LDA run on ZnP4 [P41212, #92] finished: calculated bandgap = 0.85 eV
WC run on Ca2AuN [Fm-3m, #225], under 7.5 GPa pressure (remark: doubtful: the gap is so narrow that the bands may be inverted) finished: electron band mass = 0.13 m_e
r2SCAN+D3(BJ) run on SnS2 [Fd-3m, #227] finished: E_f = -0.58 eV per atom [experiment: SnS2 (berndtite, P-3m1): formation enthalpy = -40 kcal/mol]
PBEsol+D3(BJ) run on rock salt AgCl [Fm-3m, #225], (001) plane strained biaxially by -0.5% finished: V/N = 19.6 Å³/atom [experiment: unstrained AgCl (Fm-3m): volume = 21.33 Å³/atom (diffraction)]
PBE+D3 run on InAl2Sb3 [P3m1, #156] finished: calculated bandgap = 0.83 eV
GW (G0W0@PBE) run on Ga3AlP4 [P3m1] finished: calculated lowest direct band-gap energy E_dir = 2.171 eV
PBEsol run on L10 NiCu [P4/mmm], -1% uniaxial strain along [110] finished: V/N = 10.8 Å³/atom
rev-vdW-DF2 run on WHfS2Te2 [P-6m2, #187], (0001) plane strained biaxially by -3% finished: DOS near E_F (about ±0.2 eV) = 0.535 states/eV per atom, strain energy per atom = 25.09 meV atom⁻¹
PET-OMat-S (machine-learned potential) run on L12 Pt3Ni [Pm-3m] (remark: not the ground state; without LO-TO splitting) finished: highest-frequency Γ mode without LO–TO splitting = 198 cm⁻¹
PBEsol run on MoSTe, sheet (remark: doubtful) finished: electron band mass = 0.65 m_e
PBEsol run on rhombohedral Sb [R-3m], +1% uniaxial strain along [11-20], other dimensions held finished: mean NN distance = 2.922 Å, smallest first-neighbour distance of antimony = 2.922 Å, longest center-to-vertex distance in the Sb coordination polyhedron = 3.306 Å
LDA run on GeS, sheet, biaxial in-plane strain ε = -1.2% finished: electron band mass = 0.36 m_e
PBEsol run on Sn3Ge2SiN8 [C2/m], +1% uniaxial strain along [001] finished: longest center-to-vertex distance in the N coordination polyhedron = 2.146 Å, mean transverse normal strain = -0.245 %
mBJ run on cassiterite (SnO2) finished: calculated bandgap = 2.53 eV [experiment: band gap = 3.7 eV (rutile)]
PBE+D3 run on In4B4As3P5 [Pmm2] finished: E_f = 0.09 eV per atom
LDA run on ordered Ga0.5Al0.5N [R3m, #160] finished: V/N = 10.7 Å³/atom
PBE run on 4H-SiC [P63mc, #186], (0001) plane strained biaxially by +1% finished: calculated lowest direct band-gap energy E_dir = 3.362 eV [experiment: unstrained SiC (cubic, F-43m): smallest direct gap = 6.0 eV (300 K)]
PET-OMAD-S+D3(BJ) (machine-learned potential) run on 6H-CdI2 [P-3m1], +1.5% biaxial strain in the (0001) plane finished: lowest zone-centre optic mode frequency (negative when imaginary) = 18.60 cm⁻¹
r2SCAN run on Ta2NbSi6 [C222, #21], (001) plane strained biaxially by -2% finished: V/N = 14.0 Å³/atom
HSE06 run on CdBr2, sheet finished: electron affinity = 3.69 eV
PBEsol run on 2H-BaCoO3 [P63/mmc, #194], (0001) plane strained biaxially by +1% finished: lattice parameter a = 5.671 Å, cell length c = 4.708 Å, density ρ = 6.186 g/cm³, mean NN distance = 2.068 Å, smallest first-neighbour distance of barium = 2.841 Å, longest center-to-vertex distance in the Ba coordination polyhedron = 2.973 Å [experiment: unstrained BaCoO3 (BaNiO3 type, P63/mmc): a = 5.645, c = 4.752 Å (X-ray diffraction), density = 6.1 g/cm³]
PBE+U run on FeZnC2O6 [P-1] finished: lattice parameter a = 4.716 Å, length of lattice vector b = 4.742 Å, cell length c = 5.825 Å
PBEsol run on Cu finished: elastic constant C44 = 92.27 GPa, Poisson's ratio (Voigt–Reuss–Hill average) = 0.341, polycrystalline longitudinal sound velocity = 5.125 km/s, v_t (polycrystal) = 2.516 km/s, θ_D from the mean sound velocity = 374.4 K [experiment: C44 = 75 GPa (cubic, single crystal, 298 K), Poisson's ratio = 0.34 (fcc, 298 K), longitudinal speed of sound = 4560 m/s, transverse speed of sound = 2250 m/s (polycrystal, ultrasonic), Debye temperature = 343 K (calorimetric, low temperature)]
LDA run on TiVGe2Si2 [F222, #22], [100] axis strained uniaxially by -0.8% finished: DOS near E_F (about ±0.2 eV) = 0.367 states/eV per atom
PBEsol run on ordered Mg0.5Zn0.5Ga0.5Al1.5O4 [R3m, #160] finished: V/N = 9.7 Å³/atom
HSEsol run on TlCu7O4 [P2/m, #10] finished: calculated bandgap = 1.22 eV
r2SCAN run on ScTaO4 [Cmc21, #36], [010] axis strained uniaxially by -1.5% finished: longest center-to-vertex distance in the Sc coordination polyhedron = 2.545 Å, mean transverse normal strain = 0.372 %
PBEsol run on WO2 [P42/mnm, #136], using the HfO2 cell parameters finished: mean NN distance = 2.031 Å, average distance from the W site to its 6 nearest neighbors = 2.094 Å
PBEsol run on TiSiC2 [P3m1], +1% uniaxial strain along [0001] finished: strain energy per atom = 0.410 meV atom⁻¹, stress along the uniaxial loading direction (positive for tension) = 1.224 GPa
PBEsol run on ordered Ga0.2Al0.8P [Cm, #8] finished: V/N = 20.4 Å³/atom
PET-OMat-S (machine-learned potential) run on Mn2PtNiSb2 [P-62m, #189] finished: V/N = 17.6 Å³/atom
SevenNet-l3i5 (machine-learned potential) run on SnSiO3 [P2/c, #13] finished: K_0 = 66 GPa